Computed values

r²SCAN predicts that MgCd3Se2Te2 [P3m1] has a V/N of 31.6 A^3/atom. PBEsol predicts that Pb4CdSe5 [I4/mmm] has a median optical transition energy of 2.383 eV. PET-MAD-S 1.6 (machine-learned potential) predicts that ZnInAgSiTe$_4$ [#82] (remark: doubtful: the cell is unstable against strain in DFT) has a C$_{11}$ of 49.33 GPa, a C$_{12}$ of 34.70 GPa, a C$_{13}$ of 34.25 GPa, a C$_{33}$ of 41.93 GPa and a C$_{44}$ of -3.67 GPa. vdW-DF3-opt1 predicts that C [R-3m] (-0.5% uniaxial strain along [0001]) has a ΔE vs. the undeformed cell of 0.109 meV atom⁻¹ and a σ$_{uniaxial}$ (tensile > 0) of -0.205 GPa. HSE06+D3(BJ) predicts that C$_4$H$_8$N$_2$OS [#14] (P = 4 GPa) has a V/N of 7.9 A^3/atom. In the lab, C4H8N2OS (P21/c) at ambient pressure shows a volume of 10.29 Å³/atom (298 K, diffraction). PBEsol gives Ga$_4$InPAs$_4$ [#160] (P = 6 GPa) a harmonic mean of the directional hole effective masses of 0.149 mₑ. PBEsol gives RbCsH$_2$ [#123] (+2.4% (110) biaxial strain, out-of-plane dimension fixed) a ΔE vs. the undeformed cell of 2.685 meV atom⁻¹ and an average in-plane stress (tensile positive) of 0.780 GPa. r²SCAN predicts that CsNaMgPb [Ama2] (+1.5% uniaxial strain along [001]) has an a of 6.693 Å, a b of 9.046 Å, a c-axis lattice parameter of 11.15 Å, a crystal density of 3.812 g/cm^3, a mean nearest-neighbour distance of 3.259 Å and a smallest first-neighbour distance of lead of 2.832 Å. DD-r2SCANH predicts that SeBr$_3$ [#8] has a calculated energy gap of 2.87 eV. PET-MAD-S 1.6 (machine-learned potential) gives Li2RaPbSe4 [I-42m] (remark: without LO-TO splitting) a highest-frequency Γ mode without LO–TO splitting of 267 cm-1. PET-OMAD-S (machine-learned potential) predicts that Cu2ZnGeTe4 [I-42m] (+0.5% biaxial strain in the (110) plane) has a ΔE vs. the undeformed cell of 0.424 meV atom⁻¹ and an average in-plane stress (tensile positive) of 0.477 GPa. PBEsol predicts that NaSbS$_2$ (sodium antimony disulfide) [#12] ((001) biaxial strain, ε = +1.5%) has a V/N of 22.8 A^3/atom. Measurements on unstrained NaSbS2 (P-1) find a volume of 23.95 Å³/atom (diffraction). HSE06 gives ZnCd$_5$SSe$_5$ [#156] ((0001) biaxial strain, ε = -2%) a calculated energy gap of 1.50 eV. HSE06 gives Mn$_2$BeMgTe$_4$ [#8] (+1.5% strain applied along the [010] axis) a calculated energy gap of 2.62 eV. r²SCAN gives SnGe [Amm2] (-0.5% uniaxial strain along [100]) a largest Sn–ligand distance in the first coordination shell of 3.513 Å and a mean strain normal to the load axis of 0.174 %. r²SCAN gives PbAuLa [#186] ([1$\bar{1}$00]–[0001] shear strain: +0.75%) a lowest zone-center optical phonon frequency (negative if imaginary) of 52.78 cm-1. r²SCAN gives Cu$_3$SrGe$_4$O$_{12}$ [#204] (lattice fixed to that of SrCu$_3$Sn$_4$O$_{12}$) a mean nearest-neighbour distance of 2.076 Å and a mean Ge-site bond distance (CN = 6) of 2.033 Å. PBEsol predicts that Al$_2$CoNi$_2$FeMn$_2$ [#115] has a transverse acoustic velocity v$_T$ in polycrystalline form of 3.680 km s⁻¹ and a θ$_D$ from elastic constants of 542.6 K. r2SCAN+rVV10 predicts that V$_2$Ti$_3$N$_4$ [#12] has a density of states within about 0.2 eV of the Fermi energy of 0.273 states/eV per atom. HSE03 gives AlCu$_4$Ni$_2$ [#160] (-2.4% (0001) biaxial strain, out-of-plane dimension fixed) a calculated energy gap of 0.00 eV. SevenNet-l3i5 (machine-learned potential) predicts that Nb3Cu5 [P4/mmm] (remark: doubtful: it relaxed to a cell whose proportions differ from the given one's by over 8%) has a C$_{44}$ of 91.23 GPa, a polycrystalline Poisson's ratio ν (Hill average) of 0.372, an isotropic aggregate V$_P$ of 5.065 km s⁻¹, a transverse acoustic velocity v$_T$ in polycrystalline form of 2.288 km s⁻¹ and a θ$_D$ from elastic constants of 315.8 K. r²SCAN predicts that InTe [Pm-3m] (at 3 GPa) has a density of states within about 0.2 eV of the Fermi energy of 0.563 states/eV per atom and an average band velocity magnitude at E$_F$ of 7.687 10⁵ m/s. N12 gives MnO [Cm] (at 8 GPa) a net magnetic moment μ of 0.00 Bohr magnetons per atom. PET-OMat-S (machine-learned potential) gives Ni$_6$Pt$_5$PdFe$_2$Mn$_2$ [#42] a V/N of 13.2 A^3/atom. r²SCAN predicts that Ga4Al3As7 [R3] (at 2 GPa) has a V/N of 22.2 A^3/atom. HSE06+D3(BJ) predicts that CuC$_2$N$_3$ (copper(I) dicyanamide) [#63] ([001]–[100] shear strain: +3.6%) has a calculated lowest direct band-gap energy E$_{dir}$ of 3.606 eV and a median optical transition energy of 6.980 eV. r²SCAN gives MgGa2SiAs4 [C2] a V/N of 23.1 A^3/atom. BEEF-vdW gives CuEuAs [#109] a calculated energy gap of 0.00 eV. Experiment gives CuEuAs (hexagonal BeZrSi-type, P63/mmc) a band gap of 0 eV (metallic, no gap). HSE06 gives CrCuSr$_2$O$_3$S [#59] (90° spin spiral) (remark: doubtful: the k-mesh, or the interpolation on it, may be too coarse) an E − E(FM start) of -49.12 meV per Cr atom. r²SCAN predicts that Tl$_3$SbBr$_6$ [#225] (lattice fixed to that of Cs$_3$SbBr$_6$) has a calculated energy gap of 1.90 eV. MACE-MPA-0 (machine-learned potential) gives AuK$_5$As$_2$ [#166] (remark: without LO-TO splitting) a highest-frequency Γ mode without LO–TO splitting of 187 cm-1. r2SCAN+D3(BJ) predicts that ZrMo2Se8 [P-3m1] has a formation enthalpy of -0.37 eV atom⁻¹.